double perovskite Sr2CaTeO6: theory against experiment

Band gap. Calculations give 5.36 eV with r2SCANh, 3.50 eV with DFT (PBEsol), 5.39 eV with hybrid DFT (HSE06), 4.33 eV with DFT (r2SCAN), 7.20 eV with QSGW with the vertex, 6.43 eV with an optimally tuned hybrid with spin-orbit coupling, 6.96 eV with DD-r2SCANH with spin-orbit coupling and 4.38 eV with r2SCAN+rVV10. Measurements give 3.75 eV (monoclinic double perovskite, ceramic, UV-vis diffuse reflectance).

Volume. Calculations give 13.92 Å³/atom with hybrid DFT (HSE06), 13.84 Å³/atom with r2SCANh, 13.8 Å³/atom with r2SCAN+rVV10, 13.82 Å³/atom with DFT (PBEsol) and 13.95 Å³/atom with DFT (r2SCAN). Measurements give 13.91 Å³/atom (diffraction).